Crystal  Symmetry  System  lab value  Method  Atomic volume [Å3/atom]
hexagonal Nb2ZnC  #194  -1% biaxial strain in the (10-10) plane  -  r²SCAN  14.3
tetragonal Ti6Rh2MnCo3  #107  -  -  PBEsol  13.2
tetragonal Cu2CdSnTe4  #121  -0.8% uniaxial strain along [001]  -  r2SCAN+rVV10  29.7
rhombohedral Sb2S2Se  #166  -1.5% biaxial strain in the (0001) plane  -  r2SCAN+rVV10  24.9
Bi2OS2  P4/nmm  -3% biaxial strain in the (110) plane  -  rVV10  21.7
RbTlBa2Cl6  R3  -  -  r²SCAN  38.4
α-SnO  -  -  volume 18.13 Å³/atom (296 K, diffraction)  HSE06+D3(BJ)  16.5
monoclinic NaTlSe2S  #8  -  -  SG4  26.4
orthorhombic Mg3Ir2Cu  #65  -  -  HSE06  14.8
CaSnF6  Fm-3m  -  -  vdW-DF-cx  19.4
InGa5P6  P31m  -  -  SCAN+rVV10  20.9
tetragonal CsRbS  #131  -  -  HSE06  42.6